Simulation summary

Co5NaO3F5 (Cm, No. 8), +3% uniaxial strain along [010]
functional: SevenNet-0 (machine-learned potential)
remark: not the ground state
average volume per atom: 12.3 A^3/atom

wurtzite gallium phosphide (P63mc, No. 186)
functional: rVV10
average volume per atom: 21.1 A^3/atom
measured: GaP (F-43m): volume 20.24 Å³/atom (diffraction)

Zr2CN (P-3m1, No. 164)
functional: PW91
mean density of states in a window of roughly ±0.4 eV centred on EF: 0.233 states/eV per atom

indium aluminum gallium selenide (In2AlGaSe6) (Cm, No. 8)
functional: DFT (PBEsol)
remark: doubtful: it includes the strain energy of another functional's geometry
formation enthalpy: -0.53 eV per atom

Zr2Hf3C2N3 (Cm, No. 8), -3% biaxial strain in the (100) plane
functional: LAK
mean density of states in a window of roughly ±0.2 eV centred on EF: 0.219 states/eV per atom

TaNbRu6 (P4/mmm)
functional: r2SCAN meta-GGA
mean density of states in a window of roughly ±0.2 eV centred on EF: 1.097 states/eV per atom

MoSeTe (P63mc), -0.5% biaxial strain in the (0001) plane
functional: PBE+D2
E_strain: 0.686 meV per atom
average in-plane stress (tensile positive): -0.971 GPa

Ga4HfO8 (C2/m)
functional: DFT (PBE)
average volume per atom: 12.2 A^3/atom

BiSbS3, sheet
functional: DFT (PBEsol)
remark: doubtful
E_vac − E_VBM: 6.22 eV

GeSiCSn (P3m1), at 8 GPa
functional: DFT (PBEsol)
volume change: -7.335 %

Li-Ag-Sn compound Li3Ag3Sn2 (R3m, No. 160), -1% uniaxial strain along [1-100]
functional: DFT (PBE)
average volume per atom: 18.3 A^3/atom

AlGa2P2As (P3m1, No. 156), -2.4% biaxial strain in the (0001) plane
functional: DFT (PBEsol)
theoretical electronic band gap: 0.99 eV